Formula & Space group & Functional & Mean atomic volume [Å³ per atom] & lab value \\
\hline
Pt2SiY & Pnma, No. 62 & r2SCAN & 17.4 & - \\
Rb2SrAs2O6 & C2/m & r2SCAN & 18.5 & - \\
Br4Hg7P6 & P2_1/c, No. 14 & r2SCAN & 25.9 & - \\
KBaYSi2O7 & P21/c & r2SCAN & 14.8 & volume 14.76 Å³/atom (diffraction) \\